Calculated properties

* NTb in Fm-3m, cubic: LDA incompressibility 185 GPa; vs lab value: bulk modulus 176 GPa (high-pressure X-ray powder diffraction to 43 GPa)
* Ba2CuO6Te in C2/m, monoclinic: r²SCAN+D3 (remark: without LO-TO splitting) ω_max(Γ) 706 cm⁻¹
* α-Sc: rev-vdW-DF2 mean atomic volume 24 Å^3/atom; vs lab value: volume 24.97 Å³/atom (diffraction)
* half-Heusler PtSbY: MS2 calculated bandgap 0.4 eV; vs lab value: band gap 0.16 eV (high-temperature resistivity)
* O3-CoLiO2: r²SCAN+D3 unit cell dimension a 2.799 Å, cell parameter along the c axis 13.841 Å; vs lab value: a = 2.816, c = 14.056 Å (alpha-NaFeO2 type)
* BaF4Zn in Cmc21, orthorhombic: BLYP incompressibility 54 GPa
* zabuyelite (CLi2O3) in C2/c, monoclinic: revPBE+D3 unit cell dimension a 8.412 Å, b 4.995 Å, cell parameter along the c axis 6.087 Å, β angle 115.71 °; vs lab value: a = 8.345, b = 4.975, c = 6.16 Å (4 K, neutron powder diffraction, on the paper's own axes)
* Ba5In4S7Te4 in Imm2, orthorhombic: optB86b-vdW unit cell dimension a 4.388 Å, b 39.012 Å, cell parameter along the c axis 7.340 Å; vs lab value: a = 4.376, b = 39.11, c = 7.345 Å (293 K, diffraction, on the paper's own axes)
* BaO9Te4 in C2/c, monoclinic: r²SCAN static εr 18; vs lab value: BaO9Te4 (phase not stated): static permittivity 17.5 (ceramic, microwave frequency (GHz))
* griceite (FLi): PBE0 calculated bandgap 12.3 eV; vs lab value: band gap 13.6 eV (direct)
* monoclinic O2Zr in P21/c, monoclinic: HSE calculated bandgap 5.3 eV; vs lab value: band gap 5.5 eV
* chalcopyrite AgInS2, single point on the r2SCAN geometry: an optimally tuned hybrid with spin-orbit coupling calculated minimum direct energy gap 1.77 eV; vs lab value: band gap 1.87 eV (chalcopyrite, direct)
* NiNb2O6 in Pbcn: BLYP calculated bandgap 1.3 eV; vs lab value: band gap 2.2 eV (columbite-type orthorhombic)
* Br5Pb2Rb in I4/mcm, tetragonal: r²SCAN formation energy per atom -1.3 eV per atom
* alpha-OSn: LAK mean atomic volume 21 Å^3/atom; vs lab value: volume 17.46 Å³/atom (diffraction)
* BaNaO9P3 in P212121, orthorhombic: revTPSS formation energy per atom -2.4 eV per atom
* Bi2Ga4O9 in Pbam, orthorhombic: B3LYP mean atomic volume 14 Å^3/atom; vs lab value: volume 11.97 Å³/atom (293 K, diffraction)
* Cu2CdSiS4 in Pmn21: vdW-DF3-opt2 calculated minimum direct energy gap 0.99 eV; vs lab value: band gap 2.45 eV (orthorhombic)
* cubic F3KMn: HSE C33 119 GPa, C44 25.5 GPa, C66 25.5 GPa; vs lab value: C44 27.27 GPa (perovskite, 293 K, sound velocity)
* Ge3O11Pb5 in P3, trigonal: MS2 formation energy per atom -1.4 eV per atom
* C2K2MgO6 in R-3m, rhombohedral: MS2 formation energy per atom -1.9 eV per atom
* CoSb2O6 in P42/mnm: PBE+U (remark: in its own antiferromagnetic order) magnetization M 0.0 Bohr magnetons per atom
* AlO3Y perovskite: GGA-PBE C33 351 GPa, C44 130 GPa, C66 153 GPa
* Rh2SnTi in I4/mmm, tetragonal: LAK unit cell dimension a 4.184 Å, cell parameter along the c axis 7.413 Å